| crystal | space group | system | method | remark | result | experiment |
|---|---|---|---|---|---|---|
| Zr₃Ge₃N₈ | C2, monoclinic | - | HSE06@PBE | - | calculated smallest direct gap 2.891 eV | - |
| Cu₂Al₃ | P3̄m1, trigonal | (0001)-plane biaxial strain: -0.8% | LDA | - | density of states within about 0.2 eV of the Fermi energy 0.240 states/eV per atom; energy relative to the unstrained structure 1.550 meV per atom; mean biaxial stress (tension positive) -2.335 GPa | - |
| TiNbSi4 | Pmma | -4.5% biaxial strain in the (001) plane, other dimensions held | PET-OMat-S (machine-learned potential) | - | energy relative to the unstrained structure 82.97 meV per atom; mean biaxial stress (tension positive) -22.46 GPa | - |
| B3 AlP | - | (001)-plane biaxial strain: -1% | PBEsol | - | static dielectric constant κ 10.4 | unstrained AlP (zincblende, F-43m): static permittivity = 9.8 (298 K) |
| La₂TiRuO₆ | P4/mmm, tetragonal | under 8 GPa pressure | PBEsol | - | volume per atom 11.6 Å3/atom | - |
| Bi4Te3SSe2 | Pm | - | r2SCAN+rVV10 | - | calculated smallest direct gap 0.854 eV | - |
| Sr3Si2Sb4 | C2/c | - | PBEsol | - | volume per atom 31.6 Å3/atom | - |
| ReSSe | - | two-dimensional (2D) nanosheet | SCAN | - | calculated band gap 0.00 eV | - |
| MoSTe | R3m, rhombohedral | (0001)-plane biaxial strain: +2.4% | PET-OMat-S+D3(BJ) (machine-learned potential) | without LO-TO splitting | highest phonon wavenumber at q = 0 (without LO–TO splitting) 412 cm^-1 | - |
| Fe₃Co | Pm3̄m, cubic | - | revPBE | doubtful | average band velocity magnitude at EF 2.292 10⁵ m/s | - |
| CuMnSb | I4̄m2, tetragonal | (001)-plane biaxial strain: -1% | PBE | - | net spin moment 0.00 μB/atom | - |
| CoAl₃ | Pm3̄m, cubic | uniaxial [111] strain of +1.2% | SevenNet-l3i5 (machine-learned potential) | - | energy relative to the unstrained structure 0.787 meV per atom; uniaxial stress σ (positive in tension) 1.541 GPa | - |
| 4H-SiC | P63mc | +1.5% biaxial strain in the (0001) plane | revPBE | - | effective mass of electrons 0.35 m₀ | unstrained SiC (4H, P63mc): electron mass = 0.36 m_e (conductivity) |
| MgZn7S6Se2 | P3m1 | - | HSE06@PBE | - | calculated band gap 2.64 eV | - |
| ordered In₀.₂₅Ga₀.₇₅Sb | Pm, monoclinic | uniaxial [001] strain of -3% | HSE06 | doubtful: the step to a band edge, which was taken from another method's bands, may not hold here | calculated band gap 0.00 eV | unstrained In0.25Ga0.75Sb (alloy, F-43m): band gap = 0.5 eV (polycrystal, 300 K, electrical and optical) |
| CeO₂ | I4₁/amd, tetragonal | - | PBEsol | without LO-TO splitting | highest phonon wavenumber at q = 0 (without LO–TO splitting) 474 cm^-1 | CeO2 (cubic fluorite, Fm-3m): highest zone-centre phonon = 464 cm⁻¹ (ceramic, 300 K, Raman scattering) |
| TaNbP2 | Pc | - | PBEsol | without LO-TO splitting | highest phonon wavenumber at q = 0 (without LO–TO splitting) 414 cm^-1 | - |
| 2H-GaSb | - | - | PBEsol | - | min. optical phonon freq. at Γ (imag. as negative) 37.89 cm^-1 | - |
| monoclinic CoGe | C2/m | +1.5% shear strain between [010] and [100] | MACE-MPA-0 (machine-learned potential) | - | energy relative to the unstrained structure 0.857 meV per atom; shear stress σs 1.384 GPa | - |
| ordered In₀.₇₅Al₀.₂₅Sb | Pmm2, orthorhombic | - | PBEsol | - | lattice parameter a 4.535 Å; unit-cell parameter b 9.069 Å; cell parameter along the c axis 6.386 Å; density 5.428 g cm⁻³; average nearest-neighbour interatomic distance 2.737 Å; minimum distance from In to its nearest neighbors 2.798 Å | - |
| B11 ZrAg | P4/nmm | - | PBEsol | - | density of states within about 0.2 eV of the Fermi energy 0.562 states/eV per atom; average band velocity magnitude at EF 4.778 10⁵ m/s | - |
| ZnGeN2 | P-6m2 | - | PET-MAD-S 1.6 (machine-learned potential) | doubtful: it includes the strain energy of another functional's geometry | formation enthalpy 0.62 eV/atom | - |
| MnRh | Pm3̄m, cubic | - | SCAN | - | net spin moment 2.06 μB/atom | - |
| SnSi₂Ge₃ | I4̄m2, tetragonal | +1.5% (001) biaxial strain, out-of-plane dimension fixed | PET-OMat-S (machine-learned potential) | - | energy relative to the unstrained structure 4.589 meV per atom; mean biaxial stress (tension positive) 1.937 GPa | - |
| AgNiAsCl | R3m, rhombohedral | under 10 GPa pressure | PET-OMAD-S (machine-learned potential) | - | volume per atom 15.5 Å3/atom | - |
| HfPtSi₂ | Pmc2₁, orthorhombic | - | r2SCAN | - | longest Pt–neighbour distance in the first coordination sphere 2.635 Å | - |
| PbSi3C3Sn | P3m1 | -0.8% biaxial strain in the (0001) plane | optB88-vdW | doubtful: the k-mesh, or the interpolation on it, may be too coarse | density of states within about 0.2 eV of the Fermi energy 0.196 states/eV per atom | - |
| CaZnNI | R3m, rhombohedral | - | PET-OMat-S (machine-learned potential) | - | min. optical phonon freq. at Γ (imag. as negative) 51.94 cm^-1 | - |
| hexagonal Ge₂Sb₂Te₅ | - | - | rev-vdW-DF2 | - | volume per atom 30.1 Å3/atom | - |
| B3NPAs | P3m1 | - | PBEsol | - | formation enthalpy -0.08 eV/atom | - |
| NaCs3BrICl2 | P4/mmm | - | HSE06@PBE | - | calculated band gap 4.55 eV | - |
| ordered In₀.₅Ga₀.₅Se | R3m, rhombohedral | uniaxial [112̄0] strain of +1.2% | SevenNet-l3i5+D3(BJ) (machine-learned potential) | - | energy relative to the unstrained structure 0.576 meV per atom; uniaxial stress σ (positive in tension) 0.570 GPa | - |